DFT results

According to PBEsol, NbAuAl in P63/mmc has a C33 of 238.1 GPa, a C44 of 81.93 GPa, a Poisson's ratio from the Hill-averaged bulk and shear moduli of 0.305, a polycrystalline longitudinal sound velocity of 5.076 km s⁻¹, a transverse wave speed cT in a polycrystalline solid of 2.690 km s⁻¹ and a Debye temperature from elastic wave velocities of 352.1 K.
According to r2SCAN+SOC, Rh in P63/mmc (-1% biaxial strain in the (0001) plane) has a calculated band gap of 0.00 eV. Experiment gives unstrained Rh (Fm-3m) a band gap of 0 eV (a metal, no gap).
At the PBEsol level, LaLu3S4TeSe in P1 shows a volume of 27.8 Å³ per atom.
At the r2SCAN level, KAuO2 (potassium aurate) in Cmcm (+1.5% equibiaxial strain in (001), other strain components zero) (remark: without LO-TO splitting) shows a highest phonon wavenumber at q = 0 (without LO–TO splitting) of 601 1/cm.
According to r2SCAN, Y2PdGe in Amm2 has a lattice parameter a of 4.292 Å, a lattice constant b of 3.922 Å, a unit-cell edge length c of 10.87 Å, a density ρ of 6.481 g/cm^3 and a mean nearest-neighbor separation of 2.874 Å.
At the HSE06 level, MgGeN2 (magnesium germanium nitride) in R-3m shows a calculated band gap of 3.76 eV. Experiment gives MgGeN2 (Pna21) a band gap of 4.28 eV (film, optical transmittance).
At the MACE-MPA-0 (machine-learned potential) level, Pd5Sn in R32 (in the Au5Sn lattice) (remark: without LO-TO splitting) shows a highest phonon wavenumber at q = 0 (without LO–TO splitting) of 112 1/cm.
At the r2SCAN level, CaF2-type nickel disilicide (-1% (001) biaxial strain) shows a calculated band gap of 0.00 eV.
At the HSE12s level, Ti2ZnGe3 in Amm2 (-2% biaxial strain in the (100) plane) shows an electronic density of states near the Fermi level (within about 0.2 eV) of 0.354 states/eV per atom, an energy relative to the unstrained structure of 9.228 meV atom⁻¹ and an average in-plane stress (tensile positive) of -4.973 GPa.
At the HSE06 level, LaAg in Pm-3m (in the LaIn lattice) shows an electronic density of states near the Fermi level (within about 0.2 eV) of 0.679 states/eV per atom and a mean Fermi speed of 6.043 10⁵ m/s.
At the r2SCAN level, Ba2AlTaO6 (barium aluminum tantalate) in Fm-3m (under an applied pressure of 8 GPa) shows a static dielectric constant of 19.4.
According to PBEsol, Cs2LiSb in F-43m (remark: doubtful) has a static dielectric constant of 19.3.
At the PBEsol level, BaPdCuGa in R3m (-1.5% (0001) biaxial strain) shows a calculated band gap of 0.00 eV.
At the rSCAN level, CsRb2At3 in P-3m1 (+1% (0001) biaxial strain) shows a calculated band gap of 3.45 eV.
According to r2SCAN, In2GaAlSb3As in P1 has an electron band mass of 0.04 m_0.
According to HSE06, Mg3Zn2O5 in R-3m has a lowest zone-center optical phonon frequency (negative if imaginary) of 94.55 1/cm.
According to PBEsol, SrGaAlS4 in P4/nbm has an electron band mass of 0.38 m_0.
According to r2SCAN, MgIrRhAl in F-43m has a lattice parameter a of 6.050 Å, a density ρ of 10.39 g/cm^3 and a mean nearest-neighbor separation of 2.620 Å.
According to LDA, TlBr2I in P63/mmc has a mh* (harmonic average over directions) of 1.575 m_0, a C11 of 11.81 GPa, a C12 of 12.19 GPa, a C13 of 17.86 GPa and a C33 of 32.28 GPa.
At the PET-OMat-S+D3(BJ) (machine-learned potential) level, YLiSe2 in P-3m1 shows a lowest zone-center optical phonon frequency (negative if imaginary) of 125.2 1/cm, an average κL at room temperature of 2.968 W/(m·K), a lattice thermal conductivity κ⊥ (normal to c) at room temperature of 3.555 W/(m·K), a c-axis κ_lat at room temperature of 1.794 W/(m·K) and an isotopically pure lattice thermal conductivity κ_pure at room temperature, averaged over x, y and z of 2.997 W/(m·K).
According to PBEsol, Ca4ZnCuO6 in C2/m has a volume of 12.4 Å³ per atom.
According to r2SCAN0, anatase (titanium dioxide) has a calculated smallest valence-to-conduction band gap at the same k-point of 5.070 eV. In experiments on it, the smallest direct gap is 3.5 eV (anatase).
According to LDA, MoP (molybdenum phosphide) in P63/mmc has an electronic density of states near the Fermi level (within about 0.2 eV) of 0.419 states/eV per atom, a mean Fermi speed of 6.039 10⁵ m/s and an energy relative to the WC-type phase of 57.51 meV atom⁻¹.
According to PBEsol, Sr2CaAu3Si6 in C2/m has a density ρ of 6.521 g/cm^3, a mean nearest-neighbor separation of 2.661 Å, a lattice parameter a of 7.113 Å, a unit-cell edge length c of 6.107 Å, a β (conventional cell) of 113.6 deg and an avg. NN distance at the Au site (6 neighbors) of 2.533 Å.